rhombohedral indium gallium aluminum antimonide (In3GaAlSb5) [R3m], under +4.5% shear between [0001] and [1-100] / PET-OMAD-S (machine-learned potential) / energy relative to the unstrained cell 3.827 meV/atom / shear stress 0.821 GPa
orthorhombic intermetallic ZrPd3Au2 [Cmmm], biaxial ε_∥ = -2%, (001) plane / hybrid DFT (HSE06) / volume 16.2 Å³/atom
tetragonal NaAgZnSnS4 [I-4] / DFT (r2SCAN) (remark: doubtful) / hole mass (harmonic mean over directions) 0.623 m_e
rhombohedral Ca4As2HBr [R-3m] / DFT (r2SCAN) / electron effective mass 0.62 m_e
tetragonal intermetallic CoNiIr4 [P4/mmm] / DFT (r2SCAN) / magnetic moment 0.24 μB/atom
orthorhombic lead hafnium zirconium oxide (Pb2HfZrO6) [Imm2] / RS-DDH+SOC / calculated band gap 2.94 eV
hexagonal niobium palladium silicide (NbPdSi) [P63/mmc] / rSCAN / formation energy -0.48 eV/atom
Mg2CdZn3Te6 [P3m1] / DFT-PBEsol (remark: doubtful) / mean electronic relative permittivity 7.638 / long-wavelength refractive index (mean over directions) 2.764
tetragonal intermetallic RuAl3 [P4/nmm] / rev-vdW-DF2 / density of states within about 0.2 eV of the Fermi level 0.517 states/eV per atom
triclinic As2TeSeCl2 [P-1] / r2SCAN+D3(BJ) / electron effective mass 0.55 m_e
Sc2AsSe [P63/mmc], on the lattice of Sc2AsTe / hybrid DFT (HSE06) / calculated band gap 0.00 eV
monoclinic strontium indium iodide (SrIn2I4) [C2/m] / DFT-PBEsol / lowest optical phonon at the zone centre (negative if imaginary) 26.94 cm⁻¹ / mean electronic relative permittivity 5.433 / long-wavelength refractive index (mean over directions) 2.331
RbLi2BiBr3Cl3 [P1], +0.5% biaxial strain in the (100) plane / DFT-PBEsol / volume 31.6 Å³/atom
KLiSe [P4/nmm], at 1.5 GPa / DFT-PBEsol / lattice constant a 4.387 Å / lattice constant c 7.052 Å / density 3.059 g/cm³ / mean distance to the nearest neighbour 2.809 Å / shortest distance from Se to its first shell of neighbours 2.587 Å / longest distance from Se to its first shell of neighbours 2.587 Å [measured: KLiSe (P4/nmm) at ambient pressure: a = 4.517, c = 7.241 Å (Guinier X-ray powder diffraction)]
SrCaAu2 [Fm-3m] / DFT (LDA) / formation energy -0.73 eV/atom
trigonal Lu2O2Se [P-3m1] / r2SCAN+D3(BJ) (remark: doubtful: it includes the strain energy of another functional's geometry) / formation energy -3.41 eV/atom